Computed values

## cubic GaN
revPBE results
isotropic aggregate V_P: 7.323 km s⁻¹
transverse elastic wave velocity in the polycrystal: 4.119 km s⁻¹
Debye temperature Θ_D from the average sound velocity: 590.3 K
experiment: GaN (P63mc): transverse speed of sound = 4.44 km/s (from the single-crystal elastic constants); GaN (wurtzite, P63mc): longitudinal speed of sound = 8 km/s, Debye temperature = 600 K

## ordered Ga0.5Al0.5Sb in Pmc2_1
PBEsol results
isotropic aggregate V_P: 4.350 km s⁻¹
transverse elastic wave velocity in the polycrystal: 2.458 km s⁻¹
Debye temperature Θ_D from the average sound velocity: 265.2 K

## cubic spinel CdIn2O4
MACE-MPA-0 (machine-learned potential) results
isotropic aggregate V_P: 5.248 km s⁻¹
transverse elastic wave velocity in the polycrystal: 2.559 km s⁻¹
Debye temperature Θ_D from the average sound velocity: 351.3 K

## Cl6 K1 Pt1 Rb1 in F-43m
PBEsol results
isotropic aggregate V_P: 2.626 km s⁻¹
transverse elastic wave velocity in the polycrystal: 1.480 km s⁻¹
Debye temperature Θ_D from the average sound velocity: 165.2 K